Sc2TiSi (space group #57)
functional: DFT (r2SCAN)
volume: 20.0 Å³/atom

Pt3C (space group Pnma)
functional: DFT (r2SCAN)
volume: 14.0 Å³/atom

Li3CaCuTe3 (space group R3m)
functional: r²SCAN+rVV10
energy of formation: -1.12 eV/atom

Cu2CSe3 (space group #74)
functional: r²SCAN+rVV10
net moment: 0.00 μB/atom

VAu2N (space group P3m1)
functional: DFT (r2SCAN)
energy of formation: -0.53 eV/atom

chalcopyrite copper indium selenide (space group #122)
functional: r²SCAN+rVV10
volume: 24.2 Å³/atom
experiment: volume = 24.29 Å³/atom (diffraction)

CuCdO2 (space group #11)
functional: spin-polarised G₀W₀@HSE06
margin from the conduction edge up to the lowest empty d level by G0W0 from HSE06: 1.94 eV

Pt2Al3Si (space group #224)
functional: DFT (r2SCAN)
energy of formation: -0.89 eV/atom

Zr3O7 (space group C2/m)
functional: r²SCAN+rVV10
energy of formation: -3.36 eV/atom

LiYTeS (space group #156)
functional: r²SCAN+rVV10
density: 4.06 g/cm³
energy above competing phases: 97 meV/atom
cohesive energy: 4.62 eV/atom

As2Te3 (space group R-3c)
functional: r²SCAN+D4
volume: 29.8 Å³/atom
experiment: As2Te3 (C2/m): volume = 28.47 Å³/atom (diffraction)

InSnSiN3 (space group #9)
functional: r²SCAN+rVV10
volume: 13.5 Å³/atom

BaNi2Al (space group #12)
functional: DFT (r2SCAN)
energy of formation: -0.33 eV/atom

AgHg2InTe4 (space group #31)
functional: r²SCAN+rVV10
volume: 34.1 Å³/atom

AcMgAgSb2 (space group P3m1)
functional: hybrid DFT (HSE06)
theoretical band gap: 0.81 eV

Cs4Li2Cu4CoAlF24 (space group #10)
functional: r²SCAN+U
bulk modulus: 53 GPa